First-principles data

According to r²SCAN, Ca2Pt2Al (C2/c) has a formation energy of -1.09 eV/atom.
According to GGA-PBE, NiZr(BO3)2 (R-3) has a density of 4.46 g/cm³, an energy above competing phases of 60 meV/atom and a cohesive energy of 6.54 eV/atom.
At the r2SCAN0 level, RbMgAlF6 (F-43m) shows a calculated least direct gap of 11.19 eV and a density of 3.65 g/cm³.
At the r2SCAN+rVV10 level, HoYO₂Br₂ (P4/n) shows a volume of 21.7 Å³/atom.
Experiment gives V2O5 (Pmmn) a volume of 12.80 Å³/atom (292 K, diffraction). According to r²SCAN, V₂O₅ (I2₁3) has a volume of 29.1 Å³/atom.
At the r²SCAN level, Ac₄O₅Te (I4̄m2) shows a formation energy of -3.39 eV/atom.
According to GGA-PBE, PrAl2Si2 (P-3m1) has a formation energy of -0.39 eV/atom.
At the r²SCAN level, Mn3IrSi (P213) shows a magnetic moment of 0.68 μB/atom.
At the a test of r2SCAN's magnetic order (no splitting calculated) level, Sr₂MnRuO₆ (P4/mcc) shows a mean altermagnetic splitting in HSE06 of 0.000 eV.
At the mBJ level, half-Heusler ZrRhBi shows a calculated band gap in mBJ of 1.02 eV.
In experiments on SiC (phase not stated), the density is 3200 kg/m³ (filament). In experiments on SiC (zincblende, F-43m), the cohesive energy is 6.15 eV per atom. At the GGA-PBE level, SiC (R3̄m) shows a density of 3.13 g/cm³, an energy above competing phases of 71 meV/atom and a cohesive energy of 6.34 eV/atom.
According to HSE06, Ba4MgSb2Te2 (P-4m2) has a formation energy of -1.45 eV/atom.
At the r²SCAN level, GdBiCr₂O₆ (Pmc2₁) (remark: the magnetic order is undecided) shows a largest atomic moment of 6.86 μB, a magnetisation of 0.00 T and a lead of parallel spins over the best other order of -32 meV per magnetic atom.
At the r2SCANh level, CsLiZnCl4 (I-4) shows a calculated band gap of 6.40 eV.
At the r2SCAN+D4 level, IrSeI (P63mc) shows a density of 8.85 g/cm³ and an energy above competing phases of 116 meV/atom.
At the r²SCAN level, SnP3 (R-3m) shows a formation energy of -0.03 eV/atom.